DFT results

Cs6CaV2O8Te [P-3m1]
functional: an optimally tuned hybrid with spin-orbit coupling
theoretical electronic band gap: 3.94 eV

tetragonal Th3Bi [P4/nmm], NSP calculation
functional: r2SCAN
mean atomic volume: 33.3 A^3/atom

triclinic Ba6Mo5O20(AsO4) [P-1]
functional: r2SCAN
remark: the magnetic order is undecided
largest site-resolved magnetic moment: 0.45 μB

monoclinic WMo2Al8 [C2/m]
functional: r2SCAN
G: 117 GPa
Young's modulus E: 281 GPa

monoclinic La2Be2O5 [C2/c]
functional: r2SCAN
bulk elastic modulus: 153 GPa

orthorhombic LiZnN [Pnma]
functional: r2SCAN
mean atomic volume: 9.8 A^3/atom
observed: LiZnN (F-43m): volume = 9.67 Å³/atom (diffraction)

(111)-oriented orthorhombic HfIn surface [Cmcm]
functional: r2SCAN
γ_surf: 1.26 J/m²

(20-23)-oriented hexagonal Ni2AlSi surface [P6_3/mmc], NSP calculation
functional: r2SCAN
γ_surf: 2.07 J/m²

(105)-oriented tetragonal Zn5O2(PO4)2 surface [I-42d]
functional: r²SCAN+rVV10
remark: may be polar
γ_surf: 1.06 J/m²

tetragonal CsNdIr4Si4 [P4/mmm]
functional: r2SCAN
formation energy per atom: -0.82 eV atom⁻¹

rhombohedral TlGa25SbAs25 [R3]
functional: r²SCANh
theoretical electronic band gap: 1.32 eV

CaLaAlSi [Amm2]
functional: PBEsol
density: 3.76 g/cm³
energy relative to the most stable decomposition products: 60 meV per atom
total DOS at the Fermi energy: 0.53 per eV per atom

cubic BiSi4N7 [F-43m]
functional: r2SCAN
mean atomic volume: 11.9 A^3/atom

cubic LuNiAs [F-43m]
functional: r2SCAN
mean atomic volume: 17.7 A^3/atom

TiTa2Au [P4/nmm], (001) surface
functional: r2SCAN
γ_surf: 1.50 J/m²

(001)-oriented orthorhombic KEr2CuS4 surface [Cmcm]
functional: r2SCAN
γ_surf: 0.56 J/m²

rhombohedral CsTlMgSnO4 [R3c]
functional: r2SCAN
net magnetization: 0.00 μB per atom

rhombohedral Mo6CuZn3N2 [R32]
functional: r2SCAN
net magnetization: 0.00 μB per atom

monoclinic Cu3Zn2TaO6 [C2/m]
functional: HSE06
theoretical electronic band gap: 2.95 eV

In4Al2S9 [Cmc21]
functional: r²SCAN+rVV10
G: 19 GPa
Young's modulus E: 48 GPa

(001)-oriented orthorhombic BaSr2Al2N4 surface [Pnna]
functional: r2SCAN
γ_surf: 0.88 J/m²

L12 Pt3Al
functional: r²SCAN with the RPA's correction
mean formation energy of a set of vacancies (RPA-corrected): 1.66 eV

(011)-oriented monoclinic Rh7CuGe8 surface [Pm]
functional: r2SCAN
remark: on the first side of (011), nearest to Rh
dissociative adsorption barrier of gas-phase H2 (r2SCAN): 0.07 eV

FeAs2O4 [P42/mbc]
functional: r²SCAN+U
bulk elastic modulus: 62 GPa

(210)-oriented cubic Ti16Ru15Te surface [Fm-3m]
functional: r2SCAN
γ_surf: 2.57 J/m²

monoclinic PbCu7W8O32 [C2]
functional: r²SCAN+U
theoretical electronic band gap: 1.00 eV

ZrNbSe [P4/nmm]
functional: r2SCAN
mean atomic volume: 20.8 A^3/atom

(110)-oriented tetragonal AgScHfSe2S2 surface [P4_122], slab: large
functional: the study of adsorption in HSE06 (starting from r²SCAN's structures)
HSE06 adsorption energy of CO: -0.55 eV

(001)-oriented tetragonal ScTa2WC4 surface [P4/mmm]
functional: r2SCAN
γ_surf: 1.35 J/m²

Aurivillius-phase Bi2W2O9 [Pbcn], Cl at an interstitial site
functional: the study of a defect (r²SCAN, against HSE06's band edges)
defect formation enthalpy at mid-gap E_F under the growth conditions most favourable to the defect: 3.70 eV
formation energy of interstitial Cl at mid-gap, referenced to elemental Cl: 2.50 eV

monoclinic Sr5O2(AsO4)2 [P2_1]
functional: HSE06
net magnetization: 0.00 μB per atom

(20-1)-oriented monoclinic Ca2AgSi2 surface [C2/m]
functional: r2SCAN
r2SCAN molecular adsorption energy of NH3: -0.83 eV